{"compound": "Sr2FeVO6", "space_group": "P4/mmm", "method": "DFT (r2SCAN)", "N(E) within ~0.2 eV of EF [states/eV per atom]": 0.207, "degree of spin polarisation around EF [%]": -14.09, "largest atomic spin magnetic moment [μB]": 3.543}
{"compound": "BaCaVO4", "space_group": "I4mm", "system": "on the lattice of SrCaVO4", "method": "r²SCAN+rVV10", "N(E) within ~0.2 eV of EF [states/eV per atom]": 0.285, "degree of spin polarisation around EF [%]": 85.78, "largest atomic spin magnetic moment [μB]": 0.872}
{"compound": "TaTi2VSi4", "space_group": "Pmm2", "system": "at 12 GPa", "method": "optB88-vdW", "N(E) within ~0.2 eV of EF [states/eV per atom]": 0.559}
{"compound": "VTiCN", "space_group": "R3m", "method": "SCAN", "N(E) within ~0.2 eV of EF [states/eV per atom]": 0.398, "mean carrier speed at the Fermi energy [10⁵ m/s]": 4.505}
{"compound": "HfRh3", "space_group": "Pm-3m", "system": "-3.6% biaxial strain in the (001) plane, other dimensions held", "method": "DFT (PBEsol)", "N(E) within ~0.2 eV of EF [states/eV per atom]": 0.810, "mean carrier speed at the Fermi energy [10⁵ m/s]": 4.692, "E_strain [meV/atom]": 73.68, "avg. in-plane stress (+ = tension) [GPa]": -24.41}
{"compound": "Co2B", "space_group": "I4/mcm", "system": "+3% isotropic strain within the (001) plane", "method": "DFT (LDA)", "N(E) within ~0.2 eV of EF [states/eV per atom]": 1.247, "degree of spin polarisation around EF [%]": -44.64, "largest atomic spin magnetic moment [μB]": 0.706, "E_strain [meV/atom]": 23.21, "avg. in-plane stress (+ = tension) [GPa]": 14.15, "expt.": "unstrained Co2B (I4/mcm): ordered moment 0.81 μB (single crystal, for Co, magnetometry)"}
{"compound": "Ta3V", "space_group": "P2/m", "system": "+0.8% isotropic strain within the (001) plane", "method": "DFT (PBEsol)", "N(E) within ~0.2 eV of EF [states/eV per atom]": 1.468, "E_strain [meV/atom]": 1.766, "avg. in-plane stress (+ = tension) [GPa]": 1.951}
{"compound": "ZrAgZnC2", "space_group": "I-4m2", "system": "at 3 GPa", "method": "DFT (r2SCAN)", "N(E) within ~0.2 eV of EF [states/eV per atom]": 0.403}
{"compound": "TiAs", "space_group": "Fm-3m", "system": "-4.5% biaxial strain in the (001) plane", "method": "WC", "N(E) within ~0.2 eV of EF [states/eV per atom]": 0.669, "mean carrier speed at the Fermi energy [10⁵ m/s]": 4.889, "E_strain [meV/atom]": 86.20, "avg. in-plane stress (+ = tension) [GPa]": -20.16}
{"compound": "AuCu3-type ScIn3", "space_group": "Pm-3m", "system": "-3.6% uniaxial strain along [111]", "method": "DFT (LDA)", "N(E) within ~0.2 eV of EF [states/eV per atom]": 0.490}
{"compound": "Ti4CoAlN2", "space_group": "P-6m2", "system": "[0001] axis strained by +3%, remaining dimensions unchanged", "method": "SCAN", "N(E) within ~0.2 eV of EF [states/eV per atom]": 0.775}
{"compound": "Ga2BN2Sb", "space_group": "P3m1", "method": "DFT (LDA)", "N(E) within ~0.2 eV of EF [states/eV per atom]": 0.143}
{"compound": "Li", "space_group": "Im-3m", "method": "r²SCAN+D3(BJ)", "N(E) within ~0.2 eV of EF [states/eV per atom]": 0.440, "mean carrier speed at the Fermi energy [10⁵ m/s]": 9.158}
{"compound": "Ga3AlN2P2", "space_group": "Cm", "system": "-2.4% uniaxial strain along [010], other dimensions held", "method": "DFT (r2SCAN)", "N(E) within ~0.2 eV of EF [states/eV per atom]": 0.029, "E_strain [meV/atom]": 6.978, "uniaxial stress σ (positive in tension) [GPa]": -6.129}
{"compound": "Co2PAs", "space_group": "P-6m2", "method": "DFT (LDA)", "N(E) within ~0.2 eV of EF [states/eV per atom]": 0.591, "mean carrier speed at the Fermi energy [10⁵ m/s]": 4.863}
{"compound": "Hf3Co3GeSi2", "space_group": "P-6", "system": "+6.75% [11-20]/[0001] shear strain", "method": "DFT (LDA)", "N(E) within ~0.2 eV of EF [states/eV per atom]": 0.678, "largest atomic spin magnetic moment [μB]": 0.000}
{"compound": "Cd2Ge2N3I3", "space_group": "R3", "method": "rVV10", "N(E) within ~0.2 eV of EF [states/eV per atom]": 0.220}
{"compound": "α-SnO", "system": "-1.5% isotropic strain within the (001) plane", "method": "rev-vdW-DF2", "N(E) within ~0.2 eV of EF [states/eV per atom]": 0.046}
{"compound": "Cs2TaCl6", "space_group": "Fm-3m", "method": "DFT (r2SCAN)", "N(E) within ~0.2 eV of EF [states/eV per atom]": 0.968, "G_VRH [GPa]": 6.42, "Hill-averaged Young's modulus [GPa]": 16.45, "elastic tensor component C11 [GPa]": 18.66, "elastic tensor component C12 [GPa]": 9.45, "elastic tensor component C44 [GPa]": 8.02}
{"compound": "Ru2FePb", "space_group": "Fm-3m", "method": "DFT (PBEsol)", "remark": "doubtful", "N(E) within ~0.2 eV of EF [states/eV per atom]": 0.565, "degree of spin polarisation around EF [%]": 51.37}
{"compound": "AgO", "space_group": "P4_2/mmc", "system": "-1.6% isotropic strain within the (001) plane", "method": "DFT (LDA)", "N(E) within ~0.2 eV of EF [states/eV per atom]": 0.465, "mean carrier speed at the Fermi energy [10⁵ m/s]": 3.445}
{"compound": "Cu2ZnSnO4", "space_group": "P4mm", "method": "LDA+U", "N(E) within ~0.2 eV of EF [states/eV per atom]": 0.306}
{"compound": "La2Ir2Ga3Sb3", "space_group": "Cm", "system": "+2% isotropic strain within the (001) plane", "method": "rSCAN", "N(E) within ~0.2 eV of EF [states/eV per atom]": 0.316}
{"compound": "HfWS4", "space_group": "P-4m2", "method": "DFT (PBEsol)", "N(E) within ~0.2 eV of EF [states/eV per atom]": 0.696}
{"compound": "TiAg", "space_group": "Pm-3m", "method": "LDA (VWN)", "N(E) within ~0.2 eV of EF [states/eV per atom]": 1.270, "mean carrier speed at the Fermi energy [10⁵ m/s]": 2.520, "degree of spin polarisation around EF [%]": 1.03, "largest atomic spin magnetic moment [μB]": 0.629}
{"compound": "FeCo2Cu", "space_group": "P4/mmm", "system": "same cell size and shape as FeCo2Pd", "method": "DFT (PBEsol)", "N(E) within ~0.2 eV of EF [states/eV per atom]": 0.803, "mean carrier speed at the Fermi energy [10⁵ m/s]": 3.242, "degree of spin polarisation around EF [%]": -57.11, "largest atomic spin magnetic moment [μB]": 2.727}
{"compound": "Ag4GeSiSb4", "space_group": "Amm2", "method": "DFT (PBE)", "N(E) within ~0.2 eV of EF [states/eV per atom]": 0.355}
{"compound": "RuRh3", "space_group": "P6_3/mmc", "method": "DFT (PBE)", "N(E) within ~0.2 eV of EF [states/eV per atom]": 1.477}
{"compound": "Ga", "space_group": "Cmce", "system": "uniaxial strain ε = +1.6% along [010]", "method": "DFT (PBE)", "N(E) within ~0.2 eV of EF [states/eV per atom]": 0.199}
{"compound": "Pt4SiGe3", "space_group": "Pm", "system": "biaxially strained by +3% in the (001) plane, cell otherwise fixed", "method": "LAK", "N(E) within ~0.2 eV of EF [states/eV per atom]": 0.248}
{"compound": "Cd2SSe", "space_group": "P4/mmm", "system": "initial symmetry Pmm2", "method": "PBEsol+SOC", "remark": "doubtful", "N(E) within ~0.2 eV of EF [states/eV per atom]": 0.124}
{"compound": "NiZnSn8", "space_group": "C222", "system": "+1.5% biaxial strain in the (100) plane, other dimensions held", "method": "DFT (LDA)", "N(E) within ~0.2 eV of EF [states/eV per atom]": 0.502}